## anti-Ruddlesden-Popper Ca4Sb2O [I4/mmm]
r2SCAN meta-GGA results
volume: 26 Å³/atom
experiment: volume = 25.53 Å³/atom (diffraction)

## LiPF6 (lithium hexafluorophosphate) [P-31c]
r2SCAN0 results
volume: 10 Å³/atom

## U4Zn7Ge6 [Im-3m]
GGA-PBE results
volume: 19 Å³/atom

## Sc3TlN [Pm-3m]
GGA-PBE results
volume: 18 Å³/atom

## BiRuBr [P63/m]
GGA-PBE results
volume: 30 Å³/atom

## KZrAsS [R3m]
HSE06 hybrid DFT results
volume: 25 Å³/atom

## Mn2RhGe [P4/mmm]
r2SCAN meta-GGA results
volume: 14 Å³/atom

## Ca3Nd2Ir3O12 [P-62m]
GGA-PBE results
volume: 13 Å³/atom

## LiNiO2 [C2/m]
r2SCAN meta-GGA results
volume: 8 Å³/atom

## Ra2PbSn2S5 [Pc]
r2SCAN+rVV10 results
volume: 31 Å³/atom

## perovskite CsCaH3 [Pm-3m]
r2SCAN meta-GGA results
volume: 20 Å³/atom

## SiB2O5 [I-4]
r2SCAN meta-GGA results
volume: 25 Å³/atom